Within r²SCAN, t-ZrO2 is found to have an atomic volume of 11 A^3/atom. As measured, it has a volume of 11.13 Å³/atom (diffraction).

half-Heusler ZrPdSn(210) was studied in r²SCAN, where its surface energy equals 1.9 J/m2.

Within r²SCAN, CuScS2 (#156) is found to have an E_f of -1.5 eV atom⁻¹.

Hf2Ta2NbC5 (#160) was studied in r²SCAN, where its net magnetic moment μ equals 0.0 μB per atom.

Within DD-RSH-CAM, MgSi16O32 (#10) is found to have a calculated E_g^dir − E_g (DD-RSH-CAM) of 0.04 eV.

A neutral Zn vacancy in Zn2OS (I-42d) was studied in r²SCAN, where its ΔM_tot per vacancy equals 0.00 Bohr magnetons.

Al2VO4 (#74) was studied in r2SCAN+U, where its net magnetic moment μ equals 0.0 μB per atom.

CoAl2O4 (#227) was studied in r²SCAN, where its bulk modulus equals 212 GPa.